Computed values

SnO (space group Cmc21) by PBE+D3(BJ) -> a-axis length 4.585 Å, unit-cell parameter b 5.146 Å, c lattice constant 11.87 Å, theoretical density 6.388 g/cm³, mean nearest-neighbour (NN) spacing 2.168 Å, shortest distance between tin and a neighbouring atom 2.167 Å [measured: a = 5, b = 5.72, c = 11.12 Å (diffraction, on the paper's own axes); SnO (tetragonal, P4/nmm): density = 6.446 g/cm³]
AgNi (space group No. 166) by DFT (PBE) -> mean density of states in a window of roughly ±0.2 eV centred on EF 1.047 states/eV per atom, average vF 3.096 10⁵ m/s, near-EF spin polarization -52.23 %, maximum spin magnetic moment on a single atom 0.319 μ_B
trigonal tellurium, external pressure of 1.5 GPa by PBE+D3(BJ) -> atomic volume 30.6 A^3/atom [measured: Te (P3121) at ambient pressure: volume = 33.99 Å³/atom (diffraction)]
AlGaHgO4 (space group No. 160), [11-20], [0001] shear strain component = +4.5% by DFT (PBEsol) (remark: doubtful: the cells may differ in a second way, such as a distortion that only some of them made, so their differences needn't come from the stated change) -> strain energy Es 1.384 meV atom⁻¹, shear component of the stress tensor 1.637 GPa